formula	space group	case	functional	result	experiment
Nb3Te4	P6_3/m	-	DFT (r2SCAN)	mean atomic volume 26 Å3/atom	volume 25.69 Å³/atom (diffraction)
Sc2ZnS	Cmcm	-	DFT (r2SCAN)	net spin moment 0.0 Bohr magnetons per atom	-
ordered BeSe0.75S0.25	P-4m2	temperature: 300, grain: 20, mass of: S, mass: 48.9	Boltzmann equation in r²SCAN+rVV10, with S's mass set to 48.9	relative coherence contribution to the lattice thermal conductivity at room temperature (BTE, r2SCAN, one element's mass changed) 0.12 %; 4-phonon to total scattering rate ratio τ_4ph⁻¹/τ_tot⁻¹ for heat-carrying modes with one element's mass rescaled (phonon BTE, r2SCAN, 300 K) 6.1 %; Λ50 at room temperature (phonon BTE, r2SCAN, mass of one element changed) 143.9 nm; κph,a (300 K, r2SCAN BTE, modified mass for one atomic species) 81.61 W m-1 K-1; b-axis lattice thermal conductivity at room temperature (BTE, r2SCAN) with the atomic mass of one element changed 81.61 W m-1 K-1; phonon thermal conductivity in the c direction at room temperature from the BTE with r2SCAN force constants and one element assigned a different mass 58.22 W m-1 K-1	-
Na3Sr2TaO6	Fddd	-	PBE0	calculated VBM–CBM gap 6.1 eV	-
FeAl2Se4	P-3m1	-	hybrid DFT (HSE06)	calculated VBM–CBM gap 2.0 eV	-
InSe	Pnnm	-	r²SCAN+rVV10	D_calc 6.07 g/cc; formation energy with respect to competing phases 16 meV atom⁻¹; atomization energy per atom 3.30 eV/atom	InSe (phase not stated): density 5.55 g/cm³
B2 RhGa	Pm-3m	-	DFT (r2SCAN)	E_form -0.7 eV/atom	formation enthalpy -146.4 kJ/mol, or -0.7587 eV/atom (powder, high-temperature direct synthesis calorimetry)
ZrMo7	P4/mmm	-	DFT (r2SCAN)	D_calc 9.77 g/cc; formation energy with respect to competing phases 42 meV atom⁻¹; atomization energy per atom 5.64 eV/atom; DOS at EF 0.55 per eV per atom	-
NaAlSnS4	I-4	-	DFT (r2SCAN)	dominant Raman peak position (shifts > 50 cm⁻¹) 267 cm-1; dS/dΩ of the strongest Raman line with ω > 50 cm⁻¹ 715.1 10⁻⁹ per cm and steradian; combined scattering efficiency of all Raman peaks above 50 cm⁻¹ (longitudinal optical phonons omitted) 2362.8 10⁻⁹ per cm and steradian; fraction of the total integrated Raman intensity in the strongest peak 30 %; highest Γ-point phonon frequency without LO–TO splitting 457 cm-1	-
ε-silver vanadium oxide	-	-	r²SCAN's bands fitted to HSE06's (with spin-orbit coupling)	electronic band gap used (HSE06 hybrid functional, spin-orbit effects included) 1.87 eV	-
Cu6ZnGe	P-6m2	-	DFT (PBEsol)	electrical resistivity of a square nanowire 8 nm wide at room temperature 12.0 μΩ·cm	-
AlTa2O6	P2_1/c	-	r²SCANh	E_form -3.1 eV/atom	-
LaAsTe	Pnma	-	r²SCAN+rVV10	mean atomic volume 29 Å3/atom	volume 28.05 Å³/atom (153 K, diffraction)
Sr2Ru3O8	C2/m	temperature: 300, mass of: Sr, mass: 40.1	Boltzmann equation in the hybrid HSE06, with Sr's mass set to 40.1	average phonon linewidth-to-frequency ratio at room temperature from the HSE06 Boltzmann transport equation with the mass of one element altered 1.46 %; coherence fraction κC/κL at room temperature (HSE06 phonon BTE, one element's mass changed) 3.67 %; 4ph share of the total scattering rate of heat-carrying phonons at room temperature (HSE06 phonon BTE, mass substitution on one element) 3.0 %; MFP above which phonons carry half of the heat at room temperature (HSE06 Boltzmann transport, mass of one element altered) 36.5 nm	-
TlPd2Te3	P-3m1	-	DFT (r2SCAN)	mean atomic volume 27 Å3/atom	-
half-Heusler ThPtSn	-	-	r²SCAN+rVV10	mean atomic volume 26 Å3/atom	-
Zn2Te3O8	C2/c	-	PBE0	calculated VBM–CBM gap 5.6 eV	band gap 3.75 eV (single crystal, optical absorption)
RbMn2Se4	P2/m	-	DFT (r2SCAN)	mean atomic volume 28 Å3/atom	-
K2GeSe4	P21/c	-	r²SCAN+rVV10	E_form -0.9 eV/atom	-
cubic calcium difluoride	-	temperature: 300	hybrid DFT (HSE06)	maximum directional lattice thermal conductivity κ_lat at room temperature (BTE with HSE06 force constants) 8.17 W m-1 K-1; direction-averaged LTC in the isotopically pure limit at room temperature (phonon BTE at the HSE06 level) 8.20 W m-1 K-1; four-phonon scattering fraction for heat-carrying phonons at room temperature (BTE, HSE06) 12.7 %; phonon MFP at 50% of cumulative κL at room temperature from the HSE06 Boltzmann transport equation 7.4 nm; lattice thermal conductivity along the a axis at room temperature from the Boltzmann transport equation with HSE06 8.17 W m-1 K-1; lattice thermal conductivity along the b axis at room temperature from the Boltzmann transport equation with HSE06 8.17 W m-1 K-1	thermal conductivity 9.7 W/(m K)
CaMgGeO4 olivine	-	-	r²SCAN+rVV10	largest principal value of the r2SCAN BTE lattice thermal conductivity tensor at room temperature 8.73 W m-1 K-1	-
La2SiP	Cmcm	(101) facet	DFT (r2SCAN)	γ_surf 0.8 J m⁻²	-
UIrGe	Pnma	-	DFT (r2SCAN)	E_form -0.8 eV/atom	-
Ba2CeAg2S5	C2/m	-	r²SCAN+rVV10	mean atomic volume 25 Å3/atom	-
ZnSc2Se4 spinel	-	-	Boltzmann equation in r²SCAN+rVV10	proportion of κL due to wave-like phonon tunnelling at room temperature (Boltzmann equation, r2SCAN) 3.57 %; anisotropy factor κ_lat(max)/κ_lat(min) at room temperature from the BTE with the r2SCAN meta-GGA 1.00; worst-direction phonon thermal conductivity kph at room temperature (Boltzmann transport, r2SCAN) 6.84 W m-1 K-1; average phonon linewidth-to-frequency ratio at room temperature from the Boltzmann transport equation with r2SCAN 1.29 %; mean κ_lat at room temperature obtained by solving the phonon Boltzmann equation with r2SCAN force constants 6.84 W m-1 K-1	-
La3YO6	Ia-3	-	DFT (r2SCAN)	κph,a (300 K, r2SCAN BTE) 6.42 W m-1 K-1; BTE-calculated b-direction phonon thermal conductivity κph at room temperature in r2SCAN 6.42 W m-1 K-1; phonon thermal conductivity along the c axis at room temperature from r2SCAN Boltzmann transport calculations 6.42 W m-1 K-1; Λ at κ_cum/κL = 0.5 (r2SCAN phonon BTE, 300 K) 87.9 nm; κL (avg., isotopically pure, 300 K, r2SCAN-BTE) 6.42 W m-1 K-1; r2SCAN four-phonon scattering fraction for heat-carrying modes at room temperature 2.59 %	-
gadolinium orthovanadate (GdVO4)	I4_1/amd	temperature: 300	Boltzmann equation in PET-OMat, on a structure that the potential relaxed and DFT didn't	average phonon broadening relative to mode frequency at room temperature from the BTE with a machine-learning force field 2.20 %; fractional contribution of the wave-like channel to κph at room temperature from the BTE using a machine-learning potential (MLP) 4.85 %; fractional four-phonon scattering rate Γ4/Γ_tot of heat-carrying phonons at room temperature from the Boltzmann transport equation (BTE) using an ML interatomic potential 6.6 %; phonon mean free path at which the normalized cumulative κL reaches 0.5 (BTE with an MLFF, T = 300 K) 31.5 nm	-
RbSmS2	R-3m	-	r²SCAN+rVV10	K0 47 GPa	-
AgZn2InTe4	I-42m	-	r²SCANh	net spin moment 0.0 Bohr magnetons per atom	-
SrSnGeO5	P-1	-	DFT (r2SCAN)	ε_inf 3.47; frequency of the lowest Γ-point optical mode 61 cm-1; highest Γ-point phonon frequency including LO–TO splitting 835 cm-1; frequency of the softest polar mode 71 cm-1; static birefringence 0.558	-
CaLa2O4	Cmce	-	hybrid DFT (HSE06)	valence-band Nv*K* at the HSE06 level 0.8; mh* in the lightest direction (HSE06) 1.61 m0; HSE06 hole effective mass along the heaviest direction 2.25 m0; minimum vertical separation between the two highest valence bands near the VBM (HSE06) 0.17 eV; assured Nv*K* for holes (HSE06) 0.8; assured hole density-of-states effective mass (HSE06) 1.71 m0	-
Mg2Ni3Zn	P6_3/mmc	-	DFT (r2SCAN)	shear modulus G 50 GPa; Young modulus 132 GPa	-